Calculated properties

compound; symmetry; system; theory; average volume per atom [Å³ per atom]; experiment
AlCu; Cmcm, No. 63; -; PET-OMat-S (machine-learned potential); 13.7; AlCu (C2/m): volume = 14.03 Å³/atom (diffraction)
LaMnCo2; R-3m, No. 166; -; optPBE-vdW; 17.9; -
Zr3SeS5; R3, No. 146; biaxially strained by -1% in the (0001) plane; r2SCAN+D3(BJ); 22.9; -
WPd4; I4/m, No. 87; -; DFT-PBEsol; 14.5; -
SrZn2AlGe; I4mm, No. 107; -; DFT-HSE06; 20.8; -
ordered Cd0.5Hg0.5S0.75Se0.25; Pmm2, No. 25; -; DFT-PBEsol; 25.8; -
ordered Sr0.5Ca0.5ScPO; Pm, No. 6; -; WC; 22.1; -
Fe5In; P-3m1, No. 164; -; SOGGA11; 13.9; -
Cs2NaAlH6; Fm-3m, No. 225; -; MS-PBEl; 16.7; -
Ba4Cl3FAt4; I-42m, No. 121; -; HSE06+D3; 35.4; -
MgZrZn2; Amm2, No. 38; -; DFT (LDA); 17.0; -
Ga4AlAs3N2; C2, No. 5; 4 GPa; PET-OMAD-S (machine-learned potential); 16.5; -
AlB2-type zirconium diboride; -; -; TM; 10.1; volume = 10.18 Å³/atom (diffraction)
cadmium sulfide (CdS); R3m, No. 160; -; DFT-r2SCAN; 25.4; CdS (F-43m): volume = 24.81 Å³/atom (diffraction)
B2PAs; I-42d, No. 122; biaxially strained by +1.6% in the (100) plane; DFT-PBEsol; 12.8; -
W3Ta; Ama2, No. 40; -; DFT-r2SCAN; 16.6; -
CH2N4; P1; -; vdW-DF3-opt1; 9.9; -
Al2Se2Te; I41md, No. 109; 8 GPa; DFT-HSE06; 23.4; -
W4Rh; I4/m; -; PET-OMAD-S (machine-learned potential); 15.4; -
Cu2SiTe3; Imm2, No. 44; -; DFT-r2SCAN; 26.0; -
In5AlP6; R3, No. 146; -; PBE0; 24.7; -
LaPd2PtAuAg; Cm; -; BEEF-vdW; 19.8; -
SrAg2SiTe4; I222; -; DFT-r2SCAN; 31.1; -
K2MgZrS4; P2/m, No. 10; -; DFT-PBEsol; 22.5; -